Simulation summary

At the HSE06 hybrid DFT level, Tl$_{2}$In$_{2}$SeS$_{3}$ in C2/c shows a computed least direct gap of 2.06 eV. As measured, it has a smallest direct gap of 2.42 eV (layered, TlInS2 structural analog, 300 K, optical transmission and reflection).
According to r2SCAN meta-GGA, Sr$_{7}$Si$_{21}$N$_{32}$ in Pm has a bulk modulus of 168 GPa.
According to r2SCAN meta-GGA, Sr2NiNbO6 in I4/m (remark: the magnetic order is undecided) has a largest atomic moment of 0.92 μB, a magnetisation of 0.00 T and a lead of parallel spins over the best other order of -1 meV per magnetic atom.
At the r2SCAN meta-GGA level, Ag$_{4}$TeSe$_{5}$ in I4/m shows a density of 7.24 g/cm³, an energy above competing phases of 16 meV/atom, a cohesive energy of 2.72 eV/atom and a states at Fermi level of 0.45 per eV per atom.
According to r2SCAN meta-GGA, EuErRuH$_{6}$ in F$\bar{4}$3m (remark: 4f levels left out) has a computed band gap of 0.00 eV.
At the r2SCAN meta-GGA level, Ba$_{3}$Ru$_{2}$O$_{7}$ in I4/mmm shows a shear modulus of 68 GPa and a Young's modulus of 175 GPa.
At the r2SCAN meta-GGA level, the (3 1 $\bar{1}$) surface of Sc$_{2}$Rh$_{3}$Ga$_{9}$ in C2/c shows a work function of 3.91 eV.
According to r2SCAN+rVV10, Pb2CdS3 in C2/m has a formation energy of -0.68 eV/atom.
At the HSE06 hybrid DFT level, Rb$_{2}$Zn$_{2}$ThSeS$_{4}$ in Cmcm shows a computed least direct gap of 2.10 eV and a computed band gap with spin-orbit coupling of 2.05 eV.
According to r2SCAN meta-GGA, Ba(O$_{2}$)$_{4}$ in I4/m has a volume of 16.6 Å³/atom.
At the r2SCAN meta-GGA level, In$_{8}$Ga$_{6}$AlMoF$_{32}$ in P2/m (remark: the magnetic order is undecided) shows a net magnetic moment of 0.06 μB/atom.
At the HSE06 hybrid DFT level, ZrGe$_{2}$O$_{6}$ in P$\bar{3}$1m shows a computed band gap of 5.33 eV.
At the HSE06 (on a learned potential's structures, which DFT didn't relax again where its forces were small, with any size correction from that potential's own relaxations, and in HSE06's lattice) level, V4O7 in P-1 (remark: here with no correction for the supercell's size) shows a migration barrier for interstitial H in all three directions, by HSE06 of 1.5 eV.
According to HSEsol, ThZrO$_{4}$ in P2/c has a computed band gap of 6.02 eV.
According to r2SCAN meta-GGA, K$_{4}$Nb$_{9}$O$_{16}$ in Fmm2 has a bulk modulus of 136 GPa.
According to HSE06+D3, W$_{2}$Mo$_{7}$Se$_{5}$S$_{61}$ in P1 has a computed band gap of 2.37 eV.
At the HSE06 hybrid DFT level, CaMg$_{5}$MnO$_{8}$ in Immm shows a volume of 10.4 Å³/atom.
At the HSE06 hybrid DFT level, Lu2Y2Zr3N8 in P41212 shows a net magnetic moment of 0.00 μB/atom.
According to DFT (PBEsol), SOD-ZnO has a volume of 14.5 Å³/atom. When ZnO (P63mc) is measured, the volume is 11.90 Å³/atom (298 K, diffraction).
At the r2SCAN+rVV10 level, L10 PdAg in P4/mmm shows a volume of 15.7 Å³/atom.
According to r2SCAN meta-GGA, Ta5Ni21Pt5Te10 in I4 has a mean surface energy of the equilibrium shape of 0.33 J/m², a share of the equilibrium shape on its main form of face of 84 %, a flatness of the equilibrium shape of 9.14, an elongation of the equilibrium shape of 1 and a sphericity of the equilibrium shape of 0.46.
At the r2SCAN meta-GGA level, the neutral point defect $\mathrm{V_{In}}$ in Th$_{4}$ZrAgIn$_{2}$ in I4/mcm shows a change of the net moment by a vacancy of 0.00 μB.
At the r2SCAN meta-GGA level, the (10-11) surface of KW6Te8 in R-3 (remark: on (10−11), next to W) shows a barrier to splitting gaseous CH4 in r2SCAN of 0.94 eV, a barrier to splitting adsorbed CH4 in r2SCAN of 1.10 eV and a transition-state energy for splitting CH4 in r2SCAN of 0.94 eV.
According to r2SCAN meta-GGA, the (0 1 0) surface of Na$_{3}$O(OH) in Pnma has a surface energy of 0.44 J/m2.
According to HSE06 hybrid DFT, Cd$_{2}$TeS in R3m has a computed least direct gap of 0.88 eV and a computed band gap with spin-orbit coupling of 0.58 eV.
According to HSE06 hybrid DFT, Ba2IrSbO6 in Fm-3m has a volume of 13.3 Å³/atom.
According to r2SCANh, Hf$_{2}$N$_{2}$Po in Immm has a volume of 19.7 Å³/atom.
According to r2SCAN meta-GGA, Ca2TaSbO7 in C2/m has a net magnetic moment of 0.00 μB/atom.
At the r2SCAN+rVV10 level, stannite Cu$_{2}$CdSnS$_{4}$ in I$\bar{4}$2m shows a net magnetic moment of 0.00 μB/atom.
At the r2SCAN meta-GGA level, the (0 0 1) surface of Cu$_{6}$Al$_{19}$Se$_{32}$ in P$\bar{4}$2m shows a surface energy of 0.36 J/m2.
At the r2SCAN meta-GGA level, Cd$_{2}$Zn$_{3}$Se$_{3}$S$_{2}$ in P2$_{1}$ shows a density of 5.06 g/cm³, an energy above competing phases of 27 meV/atom and a cohesive energy of 2.85 eV/atom.
According to r2SCAN+rVV10, CaAu(BF$_{4}$)F$_{6}$ in R$\bar{3}$ has a density of 4.41 g/cm³, an energy above competing phases of 13 meV/atom and a cohesive energy of 4.07 eV/atom.